crystal & space group & system & method & remark & result & experiment \\
\hline
CsSnICl2 & P4/mmm & - & PET-MAD-S 1.6 (machine-learned potential) & - & elastic constant C44 4.35 GPa; highest zone-centre vibration of the computed cell 80.53 cm⁻¹ & - \\
CsCl-type MgLi & - & - & GGA-PBE & - & density of states within about 0.4 eV of the Fermi level 0.411 states/eV per atom & - \\
MnCdAsI & P3m1, trigonal & - & GGA-PBE & - & formation energy -0.1 eV/atom & - \\
Sc2GaN3 & Immm & - & GGA-PBE & - & density 5.085 g/cm³; mean distance to the nearest neighbour 2.190 Å; lattice constant a 3.139 Å; lattice constant b 4.508 Å; lattice constant c 9.309 Å; mean distance from Ga to its 6 nearest neighbours 2.205 Å & - \\
AlFe2 & Fd-3m & - & SCAN & - & magnetic moment 1.4 μB/atom & - \\
HfTiSi$_2$ & Pmc2$_1$, orthorhombic & 3/3 SL & r²SCAN & - & density 7.379 g/cm³; mean distance to the nearest neighbour 2.517 Å; lattice constant a 11.08 Å; lattice constant b 5.125 Å; lattice constant c 6.715 Å; mean distance from Ti to its 7 nearest neighbours 2.666 Å & - \\
Cs2LiBi & Cmcm & - & PBE+D3 & - & theoretical band gap 0.6 eV & - \\
GaAlCO & P3m1, trigonal & - & GGA-PBE & doubtful & density of states within about 0.4 eV of the Fermi level 0.109 states/eV per atom & - \\
Sb$_2$SeTe$_2$ & - & ultrathin sheet & GGA-PBEsol & doubtful & electron affinity 4.1 eV & - \\
ZrSSe & - & sheet, two layers, turned 180°, S over Se & optB88-vdW & doubtful & ionization potential 6.0 eV & - \\
InGaPAs & Pm & 2 + 2 superlattice & GGA-PBE & - & volume 25 Å³/atom & - \\
Sr2MgZnF8 & P4/mmm & 1 + 1 superlattice & PBEsol+D3(BJ) & - & hole mass (harmonic mean over directions) 1.944 m_e & - \\
Mg2CdZnSe2S2 & C2/m & 2 + 2 superlattice & MACE-MPA-0+D3(BJ) (machine-learned potential) & - & formation energy -1.0 eV/atom & - \\
NbS$_2$ & - & ultrathin sheet, bilayer, parallel stacking, S over Nb & PBE+D3(BJ) & - & lattice constant a 3.305 Å; mean distance to the nearest neighbour 2.468 Å; height between the outermost atoms 9.066 Å; spacing of the two layers' centres 5.930 Å & - \\
BaSrMn$_2$O$_6$ & P-6m2, hexagonal & 1/1 SL & PBE+U & - & theoretical band gap 1.8 eV & - \\
ordered W$_{0.5}$Mo$_{0.5}$PSb$_{0.5}$As$_{0.5}$ & Cm, no. 8 & 1 + 1 superlattice & GGA-PBEsol & - & volume 17 Å³/atom & - \\
ordered PbSnSe$_{0.5}$S$_{0.5}$Te & Pm, no. 6 & 1 + 1 superlattice & GGA-PBE & - & mean distance from S to its 6 nearest neighbours 3.032 Å; mean distance from Se to its 6 nearest neighbours 3.075 Å & - \\
wurtzite HgSe & P6$_3$mc, hexagonal & - & PET-OMAD-S+D3(BJ) (machine-learned potential) & - & volume 28 Å³/atom & HgSe (F-43m): volume = 27.98 Å³/atom (diffraction) \\
PdPtAs$_4$ & C2, monoclinic & 2/2 SL & GGA-PBE & doubtful: it includes the strain energy of another functional's geometry & formation energy -0.3 eV/atom & - \\
GaS & - & ultrathin sheet, bilayer, one layer rotated by 180°, S directly above Ga & rev-vdW-DF2 & - & binding energy of the two layers 0.254 J/m² & - \\
NbW & P4/nmm & 4 + 4 superlattice & MACE-MPA-0 (machine-learned potential) & - & volume 17 Å³/atom & - \\
VSSe & - & ultrathin sheet, bilayer, one layer rotated by 180°, Se directly above V & PBE+D3(BJ) & doubtful & work function 5.5 eV & - \\
Hf$_2$ZrCB$_2$ & P3m1, trigonal & - & GGA-PBEsol & - & density of states within about 0.4 eV of the Fermi level 0.410 states/eV per atom & - \\
NbW2 & Fmmm & - & GGA-PBE & - & density of states within about 0.4 eV of the Fermi level 0.475 states/eV per atom & - \\
K2SnGeSb2 & P3m1 & 1 + 1 superlattice & r²SCAN & - & electron effective mass 0.19 m_e & - \\
In$_2$GaAlAs$_2$P$_2$ & Pm, monoclinic & 2/2 SL & PET-MAD-S 1.6 (machine-learned potential) & - & volume 24 Å³/atom & - \\
SnGe$_3$Te$_2$Se$_2$ & Pm, monoclinic & - & rev-vdW-DF2 & - & mean distance from Te to its 3 nearest neighbours 2.849 Å & - \\
SrLaPd$_4$Ge$_4$ & P4/mmm, tetragonal & 1/1 SL & PET-OMat-S (machine-learned potential) & - & bulk modulus 84 GPa & - \\
SnO$_2$ & - & ultrathin sheet, two monolayers in the same orientation, oxygen above oxygen & HSEsol & - & theoretical smallest direct gap 4.354 eV & - \\
BiSbSe$_2$Te & - & ultrathin sheet, bilayer, parallel stacking, Se over Te & PBE+D3(BJ) & - & binding energy of the two layers 0.417 J/m² & - \\
SnBiSbS$_4$ & - & ultrathin sheet & GGA-PBE & doubtful: it includes the strain energy of another functional's geometry & formation energy -0.3 eV/atom & - \\
HgAlGaS$_4$ & P2, monoclinic & 2/2 SL & GGA-PBEsol & doubtful & hole mass (harmonic mean over directions) 0.447 m_e & - \\